compound  symmetry  theory  result  measured
RbLi2Br3  Immm  r²SCAN+rVV10  n-type DOS effective mass 0.37 m₀; N_C (300 K) 5.6e+18 per cm³; E_CB2 − E_CB1 1.53 eV; hole eff. mass 1.2 m₀; valence-band density-of-states effective mass 1.2 m₀; 300 K effective density of valence-band states N_V 3.3e+19 per cm³  -
ullmannite nickel antimony sulfide  -  hybrid DFT (HSE06)  calculated E_gap 0.00 eV  band gap 0 eV (metallic, no gap)
Li3Sc3HfSe8  R-3m, rhombohedral  DFT (r2SCAN)  nearest-neighbour Hf–Se distance 2.68 angstrom; nearest-neighbour Sc–Se distance 2.71 angstrom; nearest-neighbour Li–Se distance 2.78 angstrom  -
Na3Pu2HfSe6  C2/m  r²SCAN+rVV10  absolute local spin moment on Pu including SOC 4.82 μB; absolute local spin moment on Hf including SOC 0.18 μB; net μ_spin (SOC) 10.68 μB per formula unit  -
Y2Ir3CuSi4  P-4m2, tetragonal  DFT (r2SCAN)  bandgap calculated with spin–orbit coupling (SOC) 0.00 eV  -
Ba2LaGaTe5  P-1, triclinic  r²SCAN+rVV10  hole mass 12° off the ab-plane normal 0.26 m₀; effective mass of holes at 4° to the b-axis 1.2 m₀; valence-band hole effective mass at an angle of 8° to the reciprocal axis a* 1.6 m₀  -
Y2SnSe4  Cmcm  r²SCAN+rVV10  crystallographic density D_x 5.33 g/cm³  -
Ag2CuNpO6  C2/m, monoclinic  DFT (r2SCAN)  nearest-neighbour Cu–O distance 1.83 angstrom; nearest-neighbour Np–O distance 1.85 angstrom; nearest-neighbour Ag–O distance 2.23 angstrom  -
Sr2CoMoO6  P2_1/c, monoclinic  r²SCAN+U  Co quadrupolar coupling magnitude 104 MHz; Co NQR frequency ν_NQR (highest line) 22.3 MHz; EFG V_zz (Mo) 0.66 ×10²¹ V/m²; quadrupole asymmetry parameter for molybdenum 0.42; Mo quadrupolar coupling magnitude 0.350 MHz; Mo NQR frequency ν_NQR (highest line) 0.102 MHz  -
painite (CaAl9ZrO15(BO3))  -  DFT (r2SCAN)  B_0 219 GPa  -
NaTlMg2F6  P4/mmm, tetragonal  r²SCAN shifted to the HSE06 gap  long-wavelength refractive index 1.59; electronic dielectric constant 2.54; refractive index at a wavelength of 589 nm 1.61; Δn(λ → ∞) 0.012; double refraction for 589 nm light 0.015; constringence 41  -
Eu2AtBr3  P63mc  r²SCAN+rVV10  μ_At -0.04 μB  -
TaV2N  C2/m  DFT (r2SCAN)  volume-specific absorption cross-section σ_abs/V of a small sphere in H₂O (400–700 nm) 11 μm²/μm³; volume-specific absorption cross-section σ_abs/V of a small sphere in H₂O (700–1350 nm) 4.1 μm²/μm³  -
Zr3Fe7B2  R-3m, rhombohedral  DFT (r2SCAN)  mean net atomic charge of Zr from Bader analysis 1.43 e; mean net atomic charge of Fe from Bader analysis -0.36 e; mean net atomic charge of B from Bader analysis -0.90 e  -
Y2Zn2Ge3  Cmcm, orthorhombic  DFT (r2SCAN)  volume-specific absorption cross-section σ_abs/V of a small sphere in H₂O (400–700 nm) 11 μm²/μm³; volume-specific absorption cross-section σ_abs/V of a small sphere in H₂O (700–1350 nm) 4.4 μm²/μm³  -
BaNiRuAs2  I-4m2, tetragonal  DFT (r2SCAN)  nearest-neighbour Ni–As distance 2.39 angstrom; nearest-neighbour Ru–As distance 2.39 angstrom; nearest-neighbour Ba–As distance 3.42 angstrom  -
CaGeTe2  R-3m, rhombohedral  r²SCAN+rVV10  energy separation between the two highest valence bands 0.44 eV  -
GeNb3(PO4)6  R3, rhombohedral  DFT (r2SCAN)  11 component of the elastic stiffness tensor in Voigt notation 139 GPa; 12 component of the elastic stiffness tensor in Voigt notation 20.2 GPa; 13 component of the elastic stiffness tensor in Voigt notation 49.3 GPa; 33 component of the elastic stiffness tensor in Voigt notation 70.8 GPa; 44 component of the elastic stiffness tensor in Voigt notation 53.0 GPa; 14 component of the elastic stiffness tensor in Voigt notation -9.1 GPa  -
Pd2Au5Ga  Pbam, orthorhombic  DFT (r2SCAN)  imaginary dielectric function ε_2 (interband only) at 3 eV 9.6; imaginary dielectric function ε_2 (interband only) at 5 eV 5.6  -
Ga6Ge5  R-3c, rhombohedral  DFT (r2SCAN)  opaque-surface solar absorptance α_sol 37 %; luminous transmittance of a 10 nm thick film 8 %; hyperbolic bandwidth 0.00 eV; interband ε_2 averaged over 800–2500 nm 24  -
TlSbF4  P2_1/c, monoclinic  DFT (r2SCAN)  nearest-neighbour Sb–F distance 1.96 angstrom; nearest-neighbour Tl–F distance 2.65 angstrom  -
CeYAc2O6  P2_1/c, monoclinic  r²SCAN+U  E_f -3.76 eV/atom  -
CsYGeBr6  P312, trigonal  r²SCAN+rVV10  number of electrons in occupied 4p states per Br atom 5.4; occupied Br 4p band center relative to the valence band maximum -1.87 eV  -
SrAg2HfF8  Pmmm, orthorhombic  DFT (r2SCAN)  hole effective mass along b 7.3 m₀  -